Simulation summary

tetragonal ZnSi3C2N2 in P-4m2, no. 115; r2SCAN meta-GGA; V/N: 10 Å³ per atom
Lu2S3 in C2/m; r²SCAN+D4; V/N: 24 Å³ per atom
YReN2 in Pnma; revTPSS; V/N: 12 Å³ per atom
orthorhombic BeRb2SiTe2Se2 in Fdd2, no. 43; r²SCAN+rVV10; V/N: 33 Å³ per atom
AlB2-type TaB2 in P6/mmm; r2SCAN meta-GGA; V/N: 9 Å³ per atom [measured: volume = 8.93 Å³/atom (diffraction)]
tetragonal TiBaN2 in P4/nmm, no. 129; DFT (PBEsol); V/N: 16 Å³ per atom
orthorhombic GaAc2N2 in Cmcm, no. 63; r2SCAN meta-GGA; V/N: 20 Å³ per atom
monoclinic OsW5NbTa2 in C2/m, no. 12; r2SCAN meta-GGA; V/N: 16 Å³ per atom
LaBO3 in P213; r2SCAN meta-GGA; V/N: 14 Å³ per atom [measured: LaBO3 (Pnma): volume = 12.52 Å³/atom (diffraction)]
Hf2TaWC4 in Pmmn; DFT (PBEsol); V/N: 11 Å³ per atom
SrIr2O6 in P-31m; r2SCAN meta-GGA; V/N: 14 Å³ per atom
triclinic Cd5Mg17CuTlS24 in P1, no. 1; r²SCANh; V/N: 23 Å³ per atom
Al32SbN31 in P-43m; r2SCAN meta-GGA; V/N: 11 Å³ per atom
tetragonal ZnMoW2 in P4/nmm, no. 129; r2SCAN meta-GGA; V/N: 16 Å³ per atom
monoclinic Hf3La2O9 in C2/c, no. 15; r2SCAN meta-GGA; V/N: 14 Å³ per atom
Hg2Mo3I7Br in P-1; r²SCAN+rVV10; V/N: 34 Å³ per atom
orthorhombic TaSrO2N in P212121, no. 19; HSE06+D3; V/N: 13 Å³ per atom
Ti3TaC4 in I4/mmm; r2SCAN meta-GGA; V/N: 10 Å³ per atom
Ti2CuHg2 in I4/mmm; r²SCAN+rVV10; V/N: 17 Å³ per atom
triclinic CuGe7V16O48 in P-1, no. 2; r²SCAN+U; V/N: 10 Å³ per atom
RbAl5CSe6 in F-43m; r²SCAN+rVV10; V/N: 22 Å³ per atom
monoclinic Al2Mg4Ca3SrLi2N8 in C2/m, no. 12; r2SCAN meta-GGA; V/N: 13 Å³ per atom
orthorhombic GaCuBa in Pnma, no. 62; r2SCAN meta-GGA; V/N: 24 Å³ per atom
zincblende SnSi; r2SCAN meta-GGA; V/N: 27 Å³ per atom